Tl3AsTe3 in P213 by r²SCAN+rVV10 → net magnetization 0.00 Bohr magnetons per atom
Li2IrH2 in #139 by DFT-r2SCAN → mean atomic volume 9.0 Å³ per atom
Na2Ca5I12 in P-1 by DFT-r2SCAN → LTC in the direction of easiest heat flow at room temperature from the phonon Boltzmann equation at the r2SCAN level 0.61 W m⁻¹ K⁻¹, phonon MFP at 50% of cumulative κ_L at room temperature from the Boltzmann transport equation with r2SCAN 13.7 nm, directionally averaged lattice thermal conductivity κ_l at room temperature for a monoisotopic composition (Peierls–Boltzmann equation, r2SCAN) 0.45 W m⁻¹ K⁻¹, four-phonon contribution to the total scattering rate of heat-carrying phonons at room temperature (BTE, r2SCAN) 20 %
Cs2NaTlF6 in #225 by DFT-r2SCAN → mean atomic volume 18.2 Å³ per atom
BaMgSbH in #129 by DFT-r2SCAN → ΔE vs. competing phases 22 meV per atom
YbB2S4 in I422 by DFT-HSE06 → theoretical bandgap 1.98 eV
AuCu3-type ThSn3 in Pm-3m, no spin by r²SCAN+rVV10 → crystal density 9.28 g/cm³, atomisation energy per atom 4.66 eV/atom, DOS at the Fermi level 0.676 per eV per atom [lab value: ThSn3 (L12, Pm-3m): density 9.3 g/cm³ (298 K, X-ray powder diffraction)]
Ca2LaSbO6 in #7, temperature: 300 by Boltzmann equation in PET-MAD, on a structure that the potential relaxed and DFT didn't → direction-averaged lattice thermal conductivity at room temperature from the phonon BTE with a machine-learning interatomic potential 2.34 W m⁻¹ K⁻¹, lattice contribution to the thermal conductivity at room temperature, maximum over all directions (Boltzmann transport, machine-learnt potential) 2.55 W m⁻¹ K⁻¹, LTC in the most thermally resistive direction at room temperature from the phonon Boltzmann equation with MLIP force constants 2.13 W m⁻¹ K⁻¹, κ_L,max/κ_L,min at room temperature (MLIP, BTE) 1.20, κ_L,avg (300 K, isotopically pure, BTE, MLIP) 2.34 W m⁻¹ K⁻¹, mean relative phonon linewidth at room temperature (BTE, machine-learning potential) 3.1 %
Hf4MoPd in #123 by PBEsol with the coupling to phonons → electronic specific heat coefficient γ 33.86 mJ/(mol K²)
ZrPS in #129 by DFT-r2SCAN → E_form -1.41 eV/atom
SiP2O7 in P63/m by DFT-r2SCAN → E_form -2.50 eV/atom
YMgPb in #194 by DFT-r2SCAN → crystal density 6.91 g/cm³, ΔE vs. competing phases 110 meV per atom, DOS at the Fermi level 0.45 per eV per atom
Rb4TiO4 in #82 by DFT-HSE06 → theoretical min. direct gap 3.72 eV
Ga2TeSe4 in #87 by r²SCAN, of the electrons alone, at long wavelengths → refractive index anisotropy (Δn) 0.510, refr. index 3.021
Li3Sb in Fm-3m by DFT-r2SCAN → net magnetization 0.00 Bohr magnetons per atom
Mo3Si4 in #139 by DFT-r2SCAN → mean atomic volume 13.7 Å³ per atom
YCd2SbO6 in #146 by DFT-r2SCAN → net magnetization 0.00 Bohr magnetons per atom
La(HF2)3 in #200 by DFT-HSE06 → theoretical min. direct gap 9.43 eV, crystal density 4.25 g/cm³
WOBr3 in #12, NSP calculation by DFT-r2SCAN → E_form -1.09 eV/atom [lab value: WOBr3 (phase not stated): formation enthalpy -527 kJ/mol (single crystal)]
La4NiN4 in I4/mmm by DFT-r2SCAN → mean atomic volume 17.8 Å³ per atom
Ca2HfN2H in P-3m1 by DFT-r2SCAN → net magnetization 0.00 Bohr magnetons per atom
TiMoB2O8 in #119 by HSE06, on the structure from r²SCAN, of the electrons alone, at long wavelengths → birefringence Δn calculated with HSE06 0.016, index of refraction calculated with HSE06 2.463
Mo2Al3B10 in P6/mmm by DFT-PBEsol → crystal density 4.96 g/cm³, DOS at the Fermi level 0.35 per eV per atom
Li2TiS3 in Fddd by DD-r²SCANH → excess of the smallest direct bandgap over the fundamental bandgap at the DD-r2SCANH level 0.00 eV
TaO2I in #44 by DFT-HSE06 → theoretical bandgap 1.41 eV
Ba2HfS4 in I4/mmm by r²SCAN+rVV10 → ν of the most intense IR absorption 370 cm⁻¹, integrated intensity of the strongest infrared band 1603 km/mol per formula unit, volume-normalised total infrared band strength 26.57 km/mol per Å³, strongest IR peak intensity normalized to the sum of all IR intensities 32 %, frequency of the highest optical mode at q = 0 neglecting LO–TO splitting 370 cm⁻¹
ScNi in #63 by DFT-r2SCAN → E_form -0.44 eV/atom [lab value: ScNi (Pm-3m): formation enthalpy -89.4 kJ/mol (powder, direct synthesis calorimetry)]
RbGeCl3 in R3m by DFT-PBEsol → theoretical bandgap 0.96 eV [lab value: RbGeCl3 (P21/m): optical gap 3.9 eV (powder, UV-visible absorption edge)]
Li2MnZr2I12 in #149 by r²SCAN+rVV10 → largest atomic magnetic moment 4.53 μ_B, magnetic polarization J 0.00 T, ferromagnetic stabilization energy relative to the lowest competing magnetic order -2 meV per magnetic atom
RbTaO3 in #160 by DD-r²SCANH with spin-orbit coupling → theoretical bandgap 4.49 eV
trigonal NaLiSO4 by DFT-r2SCAN (remark: without LO-TO splitting) → highest optical phonon frequency at Γ 1219 cm⁻¹
BiSF in #129 by G0W0 with spin-orbit coupling → theoretical bandgap 1.97 eV